First-principles data

Compound  Space group  Case  Method  Volume per atom [Å^3/atom]  experiment
AlGaTe5  I-4, tetragonal  -  r²SCAN+D4  31.9  -
Ba3Sr3P3I2Cl  Cm  -  DFT (r2SCAN)  36.3  -
Ti2InN  R-3m, rhombohedral  -  HSE03  14.2  -
TiVInC  P-6m2  -  vdW-DF3-opt2  14.0  -
KLuRuH6  F-43m, cubic  -  r²SCAN+D3(BJ)-ATM  10.2  -
LaAuIn5  P4/mmm, tetragonal  -  DFT (PBEsol)  24.8  -
Al5Sn  Cmmm, orthorhombic  -  PET-MAD-S 1.6 (machine-learned potential)  17.7  -
CsRbLi4I6  C2/m, monoclinic  -  PET-MAD-S 1.6 (machine-learned potential)  36.1  -
TaWV2Ge2  P4mm, tetragonal  -  DFT (r2SCAN)  14.8  -
C5H3ClN2O2  P1, triclinic  at 6 GPa  DFT (LDA)  8.6  C5H3ClN2O2 (P1) at ambient pressure: volume 11.50 Å³/atom (100 K, diffraction)
Ag2CuRu  P4mm, tetragonal  -  hybrid DFT (HSE06)  15.0  -
Mg3Cu2ZnSi2  P3m1, trigonal  -  HISS+SOC  16.6  -
MoSi3C4  Cm, monoclinic  -  hybrid DFT (HSE06)  10.9  -
NaLuBi2O6  R3, rhombohedral  -  BLYP  15.8  -
C40 niobium disilicide  P6222, hexagonal  -  DFT (PBEsol)  14.4  volume 14.60 Å³/atom (diffraction)
Fe2Co  Fd-3m, cubic  -  optB86b-vdW  11.2  -